According to PET-OMAD-S (machine-learned potential), SeTeZn₂ (space group P3m1) (applied [112̄0]–[11̄00] shear of +1.5%) has a lowest ω_opt(Γ) (< 0 if imaginary) of 44.22 1/cm.
According to SCAN, Li₂NbOsS₆ (space group R3) has an electronic DOS in a window of about ±0.2 eV centered on the Fermi energy of 0.613 states/eV per atom.
At the PBE+U level, CoO₅V₂ (space group Cc) shows a lattice constant a of 10.08 Å, a b of 5.137 Å, a c of 7.067 Å and a lattice angle β of the conventional cell of 111.8 degrees.
At the MACE-MPA-0 (machine-learned potential) level, AuCu3-type Sn₃Y (fixed YIn₃ cell) shows a K_0 of 81 GPa.
According to DFT (PBE), AgHgNaO₂ (space group I4mm) (at 2.5 GPa) has an electronic DOS in a window of about ±0.2 eV centered on the Fermi energy of 0.116 states/eV per atom.
At the DFT (PBE) level, AgGaLa₂Sb₄ (space group P4̄m2) shows an E_form of -0.66 eV/atom.
Experimentally, Cu (Fm-3m) has a density of 8960 kg/m³ (at STP). At the DFT (PBEsol) level, Cu (space group Cmcm) shows a mass density of 8.855 g cm⁻³, a nearest-neighbor distance averaged over all atoms of 2.431 Å, a lattice constant a of 2.431 Å, a b of 7.926 Å, a c of 2.473 Å and a shortest interatomic distance involving Cu of 2.431 Å.
According to SevenNet-l3i5+D3(BJ) (machine-learned potential), PbSrHf2O6 (space group Pmm2) has an E_form of -3.04 eV/atom.
According to DFT (PBE), CSiTaZr (space group P4/mmm) has a mass density of 8.570 g cm⁻³, a nearest-neighbor distance averaged over all atoms of 2.469 Å, a lattice constant a of 3.492 Å, a c of 4.961 Å and an average nearest-neighbor distance at the 6-coordinate Zr site of 2.473 Å.
Experimentally, unstrained AlP (zincblende, F-43m) has a band gap of 2.45 eV (298 K, indirect). According to DFT (PBEsol), zinc-blende AlP (space group F4̄3m) (-4.5% [110] uniaxial strain) has a calculated band-gap energy of 1.00 eV.
According to MACE-MPA-0 (machine-learned potential), Fe₂HfO₆Sr (space group P4/mmm) (remark: without LO-TO splitting) has a highest optical phonon frequency at Γ of 683 1/cm.
According to MACE-MPA-0 (machine-learned potential), AsCu₄P (space group P4mm) (remark: without LO-TO splitting) has a highest optical phonon frequency at Γ of 271 1/cm.
According to DFT-LDA, GeSi₁₁ (space group Pmm2) (remark: doubtful: it includes the strain energy of another functional's geometry) has an E_form of 0.02 eV/atom.
As measured, unstrained Sn3Th (Pm-3m) has a volume of 26.31 Å³/atom (diffraction). According to DFT (PBEsol), AuCu3-type Sn₃Th ((001)-plane biaxial strain: -3%) has a volume per atom of 25.2 Å³/atom.
At the GW (G₀W₀@PBE) level, CdI2-type MgI2 (space group P-3m1) shows a calculated direct band gap of 5.462 eV.
At the r2SCAN meta-GGA level, a sheet of SnPtSe4 shows an electron affinity (EA) of 4.74 eV.
At the DFT-LDA level, HfS₈Zr₃ (space group I4̄2m) (remark: doubtful: it includes the strain energy of another functional's geometry) shows an E_form of -1.53 eV/atom.
According to PBE0@PBE, a 2D form of S₃SeW₂ (ε = +1.5% along the shortest lattice translation, zero transverse strain) (remark: doubtful) has an electron affinity (EA) of 2.95 eV.
According to DFT (PBEsol), PdSe (space group Fm3̄m) has an E_form of -0.23 eV/atom.
At the rev-vdW-DF2 level, S₇SeW₄ (space group P3m1) (uniaxial strain ∥ [112̄0]: -3%, transverse dimensions constant) shows a hole effective mass (harmonic mean over directions) of 1.003 mₑ, a strain energy of 13.43 meV/atom and a uniaxial normal stress (compression negative) of -8.007 GPa.
According to DFT (PBE), BiNaS₂ (space group C2/m) has a mass density of 5.035 g cm⁻³ and a nearest-neighbor distance averaged over all atoms of 2.877 Å.
According to SevenNet-l3i5 (machine-learned potential), N₆Nb₃Ti₂V (space group P3m1) has a polycrystalline shear modulus in the Voigt-Reuss-Hill approximation of 80.23 GPa, an E_Hill of 218.7 GPa, a C11 of 355.6 GPa, a C12 of 198.7 GPa, a C13 of 232.6 GPa and a C33 of 362.6 GPa.
According to PET-OMat-S+D3(BJ) (machine-learned potential), Y2ScInN4 (space group Cmme) has a volume per atom of 13.2 Å³/atom.
Experimentally, Mg0.25Zn0.75O (alloy, wurtzite, P63mc) has a band gap of 3.8 eV (film, 300 K, optical absorption). According to DFT (PBEsol), MgO₄Zn₃ (space group Imm2) has a calculated direct band gap of 1.442 eV.